Computed values

| crystal | space group | system | functional | remark | result | measured |
|---|---|---|---|---|---|---|
| Rb₃LaCl₆ | R-3 | - | HISS | - | theoretical widest gap near the Fermi level 7.124 eV; theoretical gap between filled and empty levels 7.124 eV | - |
| InBN2 | I-42d | - | DFT (LDA) | - | theoretical widest gap near the Fermi level 2.062 eV; theoretical gap between filled and empty levels 2.062 eV | - |
| coesite (SiO2) | C2/c | Se substituting for Si (site 2 of 2), 1 in 8 | DFT (PBEsol) | - | theoretical widest gap near the Fermi level 3.755 eV; theoretical gap between filled and empty levels 3.755 eV | undoped SiO2 (amorphous, fused silica): band gap = 9.0 eV (298 K) |
| Au4FBr3 | Cmm2 | - | mBEEF | - | theoretical widest gap near the Fermi level 1.362 eV; theoretical gap between filled and empty levels 1.362 eV | - |
| double perovskite Ca₂FeSbO₆ | - | Co_Fe, 1 of 4 replaced | DD-PBE0 | not the ground state | theoretical widest gap near the Fermi level 2.351 eV; theoretical gap between filled and empty levels 2.351 eV; net spin moment of the cell 19 μB; largest spin moment on one atom 4.122 μB | - |
| MoOBr₄ | I4 | - | r²SCAN+rVV10 | - | theoretical widest gap near the Fermi level 0.755 eV; theoretical gap between filled and empty levels 0.755 eV | - |
| Zr₂Br₅Cl | Amm2 | - | vdW-DF2 | - | theoretical widest gap near the Fermi level 1.184 eV; theoretical gap between filled and empty levels 0.177 eV | - |
| BaCa₂MgSi₂O₈ | P-3 | - | SOGGA | - | theoretical widest gap near the Fermi level 5.129 eV; theoretical gap between filled and empty levels 5.129 eV | - |
| Pb₄SSe₃ | P4/mmm | Seᵢ⁰, 32-atom simulation cell | hybrid DFT (HSE06) | - | theoretical widest gap near the Fermi level 0.742 eV; theoretical gap between filled and empty levels 0.742 eV | - |
| ZrGeO₄ | C2/c | - | PBE0 | - | theoretical widest gap near the Fermi level 6.527 eV; theoretical gap between filled and empty levels 6.527 eV | - |
| Sn₂PtSe₆ | P-31m | Sb_Se, 1 of 18 replaced | DFT (r2SCAN) | - | theoretical widest gap near the Fermi level 0.458 eV; theoretical gap between filled and empty levels 0.000 eV | - |
| Tl4ZrS4 | C2/m | O substituting for S (2-fold site), 1 in 12 | rVV10 | - | theoretical widest gap near the Fermi level 1.148 eV; theoretical gap between filled and empty levels 1.148 eV | - |
| InPO₄ | I4₁/amd | Ge_In, 1 of 6 replaced | DD-RSH-CAM | doubtful | theoretical widest gap near the Fermi level 2.797 eV | undoped InPO4 (orthorhombic, Cmcm): band gap = 4.5 eV |
| CsClF₂ | C2/m | Clᵢ⁰, 32-atom simulation cell | DFT (LDA) | - | theoretical widest gap near the Fermi level 2.425 eV; theoretical gap between filled and empty levels 0.699 eV | - |
| B₅P₂As₂Sb | R3m | Bi_As (site 2 of 2), 1 of 6 replaced | B3LYP | - | theoretical widest gap near the Fermi level 1.616 eV; theoretical gap between filled and empty levels 1.616 eV | - |
| Mg₂Zn₅STe₆ | R3m | V_Te⁰ (site 6 of 6), 42-atom simulation cell | optPBE-vdW | doubtful: the cells may differ in a second way, such as a distortion that only some of them made, so their differences needn't come from the stated change | theoretical widest gap near the Fermi level 1.087 eV; theoretical gap between filled and empty levels 1.087 eV | - |
| In₄Ga₂AlP₇ | Cm | V_Ga⁰ (site 1 of 2), 42-atom simulation cell | DFT (PBEsol) | - | theoretical widest gap near the Fermi level 1.052 eV; theoretical gap between filled and empty levels 0.000 eV | - |
| beta-Ge₃N₄ | P6₃/m | Rh_Ge, 1 of 18 replaced | hybrid DFT (HSE06) | - | theoretical widest gap near the Fermi level 1.714 eV; theoretical gap between filled and empty levels 1.714 eV; net spin moment of the cell 1 μB | - |
| Sr₂SnO₄ | Cmce | Rh_Sn, 1 of 4 replaced | DD-RSH-CAM | - | theoretical widest gap near the Fermi level 4.041 eV; theoretical gap between filled and empty levels 4.041 eV; net spin moment of the cell 1 μB; largest spin moment on one atom 0.808 μB | undoped Sr2SnO4 (Cmce): optical gap = 4.6 eV (roughly, at an unstated temperature, by optical absorption) |
| CrOF₃ | P4₁ | - | DD-RSH-CAM | - | theoretical widest gap near the Fermi level 7.756 eV; theoretical gap between filled and empty levels 7.756 eV; largest spin moment on one atom 1.492 μB | - |
| Cd3ZnSn2O8 | Pm | neutral Sn vacancy (site 2 of 2), 28-atom cell | DD-r²SCANH | doubtful: the k-points may have missed a band edge, or a crossing of bands | theoretical widest gap near the Fermi level 1.230 eV; theoretical gap between filled and empty levels 1.230 eV | - |
| RbYIn₂Cl₆ | R3 | - | HSEsol | - | theoretical widest gap near the Fermi level 4.256 eV; theoretical gap between filled and empty levels 4.256 eV | - |
| Cs₂Al₂As₂O₉ | P-1 | Ge_As, 1 of 4 replaced | hybrid DFT (HSE06) | - | theoretical widest gap near the Fermi level 3.199 eV; theoretical gap between filled and empty levels 2.604 eV; net spin moment of the cell 1 μB; largest spin moment on one atom 0.794 μB | - |
| Ga₂SeS | P-6m2 | Ge_Ga (site 2 of 4), 1 of 24 replaced | HSE12 | doubtful | theoretical widest gap near the Fermi level 0.844 eV; net spin moment of the cell 1 μB | - |
| orthorhombic ZnSiN₂ | Pna2₁ | - | hybrid DFT (HSE06) | - | theoretical widest gap near the Fermi level 4.892 eV; theoretical gap between filled and empty levels 4.892 eV | - |
| CdZn₂S₂Se | P6₃mc | V_Se⁰, 48-atom simulation cell | PBEsol0 | - | theoretical widest gap near the Fermi level 2.616 eV; theoretical gap between filled and empty levels 2.616 eV | - |
| MgV₂P₂O₁₀ | C2/m | Al_V, 1 of 6 replaced | DFT (r2SCAN) | - | theoretical widest gap near the Fermi level 1.183 eV; theoretical gap between filled and empty levels 0.314 eV | - |
| thortveitite-type In₂Ge₂O₇ | - | Rh_In, 1 of 6 replaced | mTASK | - | theoretical widest gap near the Fermi level 2.421 eV; theoretical gap between filled and empty levels 2.421 eV | undoped In2Ge2O7 (C2/m): band gap = 4.43 eV |
| HfSn₂GeO₈ | P-4m2 | V_O⁰ (next to 1 Ge and 2 Sn), 24-atom simulation cell | DFT (PBEsol) | - | theoretical widest gap near the Fermi level 0.858 eV; theoretical gap between filled and empty levels 0.858 eV | - |
| ZnFePO₅ | P-1 | - | hybrid DFT (HSE06) | doubtful | theoretical widest gap near the Fermi level 3.403 eV | - |
| orthorhombic MgGeN2 | Pna21 | Ru substituting for Ge, 1 in 8 | hybrid DFT (HSE06) | - | theoretical widest gap near the Fermi level 2.298 eV; theoretical gap between filled and empty levels 2.298 eV | MgGeN2 (Pna21): band gap = 4.28 eV (film, optical transmittance) |
| GeAs₂Te₄ | R-3m | I_Te (6-fold site), 1 of 16 replaced | r²SCAN+rVV10 | - | theoretical widest gap near the Fermi level 0.386 eV; theoretical gap between filled and empty levels 0.000 eV | - |